Within LC-ωPBE, Li2SO4·H2O [P21] (on the r2SCAN structure) is found to have a theoretical energy band gap of 13.45 eV.
TlInP2Se6 [P-1] was studied in DFT (PBE) (remark: it relaxed far from the starting structure), where its theoretical energy band gap equals 1.46 eV.
Within SCAN, WOF4 [P-1] is found to have a theoretical energy band gap of 4.94 eV.
the barium manganese antimonide BaMn2Sb2 [I4/mmm, #139] was studied in r2SCANh, where its theoretical energy band gap equals 1.01 eV. Measurements on BaMn2Sb2 (I4/mmm) find a band gap of 0.41 eV (tetragonal ThCr2Si2-type, four-probe electrical resistivity).
rutile ruthenium(IV) oxide was studied in optB88-vdW, where its theoretical energy band gap equals 0.00 eV. In experiments on RuO2 (P42/mnm), the band gap is 0 eV (a metal, no gap).
inverse spinel copper(II) ferrite [Imma, #74] was studied in r2SCAN+D3 (remark: D3 may have made this false), where its theoretical energy band gap equals 0.54 eV.
Within r2SCANh, forsterite (magnesium orthosilicate) (on the r2SCAN structure) is found to have a theoretical energy band gap of 6.55 eV. Experimentally, it has a band gap of 8.4 eV (forsterite, single crystal).
rhombohedral SbI3 [R-3] (on the r2SCAN+rVV10 structure) was studied in r2SCAN0, where its theoretical energy band gap equals 3.35 eV. Experiment gives it a band gap of 2.1 eV (single crystal, 295 K, optical absorption).
HoVO4 [I41/amd] was studied in DFT (PBEsol) (remark: 4f levels left out), where its theoretical energy band gap equals 2.92 eV. Experimentally, it has a band gap of 3.79 eV (optical absorption).
cubic perovskite calcium zirconium oxide was studied in HSEsol, where its theoretical energy band gap equals 4.86 eV.
cubic copper(I) nitride was studied in r2SCAN+D4, where its theoretical energy band gap equals 0.19 eV. In experiments on Cu3N (Pm-3m), the band gap is 1.75 eV.
Within hybrid DFT (HSE06), orthorhombic barium orthosilicate (on the r2SCAN structure) is found to have a theoretical energy band gap of 6.42 eV.
NaCl-type lanthanum nitride was studied in PBE+D3, where its theoretical energy band gap equals 0.00 eV.
Within G0W0 from r2SCAN, orthorhombic cadmium orthostannate (on the r2SCAN structure) is found to have a theoretical energy band gap of 2.15 eV.
alpha-potassium hydrogen difluoride [I4/mcm, #140] was studied in B3LYP, where its theoretical energy band gap equals 9.31 eV.
the barium tin sulfide BaSn2S5 [Pccn, #56] was studied in DFT (PBE), where its theoretical energy band gap equals 1.54 eV. In experiments on BaSn2S5 (orthorhombic), the band gap is 2.35 eV (single crystal, approximate value).